## K2Na3B3 (P4/mmm)
r²SCAN results
volume: 30.9 Å³/atom

## K2Ge2Te3 (P2_13)
r²SCAN+rVV10 results
volume: 34.2 Å³/atom

## In3Ti2N5 (indium titanium nitride) (R3m)
r²SCAN results
volume: 14.1 Å³/atom

## Zn3Al2SiO8 (C2/m)
r²SCAN results
volume: 9.6 Å³/atom

## Ga2MoO6 (P63/mmc)
r²SCAN results
volume: 13.2 Å³/atom

## YMo2N3 (yttrium molybdenum nitride) (Immm)
r²SCAN results
volume: 11.5 Å³/atom

## Ba4TiAs4 (barium titanium arsenide) (P-43n)
HSEsol results
volume: 33.2 Å³/atom
measured: volume 33.94 Å³/atom (diffraction)

## NiCoScF7 (nickel cobalt scandium fluoride) (Pna2_1)
r²SCAN+U results
volume: 11.1 Å³/atom

## Ti2CrCoAs2 (titanium chromium cobalt arsenide) (P2_1/m)
optB88-vdW results
volume: 14.0 Å³/atom

## V5Tc5O24 (C2)
HSE06 results
volume: 16.3 Å³/atom

## Ca3Fe4Cu2As6 (C2/m)
r²SCAN results
volume: 19.2 Å³/atom

## Co3Rh8Ga5 (Pm-3m)
r²SCAN results
volume: 13.2 Å³/atom